Computed values

Experiment gives unstrained MgGeO3 (Pbca) an optical gap of 5.68 eV (polycrystal, 295 K, diffuse reflectance). HSE06@PBE gives magnesium metagermanate (R-3, No. 148) (on the lattice of MgSnO3) a calculated bandgap energy of 3.7 eV.
In the lab, GeS0.25Se0.75 (alloy, Pnma) shows a band gap of 1.27 eV (nanostructure, diffuse reflectance). HSE06 gives Ge4SSe3 (Pm) a calculated bandgap energy of 1.3 eV.
LAK predicts that Ga3B2N5 (I-4m2, No. 119) has a calculated bandgap energy of 3.6 eV.
HSE06@PBE predicts that a sheet of tin monoxide (+4% uniaxial strain in its plane, at right angles to a shortest lattice vector) has a calculated bandgap energy of 3.3 eV.
B3LYP gives titanium orthosilicate (Cmmm, No. 65) a calculated bandgap energy of 3.0 eV.
HSE06@PBE predicts that AlBP2 (P3m1, No. 156) (+2% biaxial strain in the (0001) plane) has a calculated bandgap energy of 1.4 eV.
HSE06@PBE gives Ba3BPO7 (P63mc, No. 186) a calculated bandgap energy of 5.1 eV.
GGA-PBEsol predicts that Li2SbNbO6 (R-3) has a calculated bandgap energy of 2.8 eV.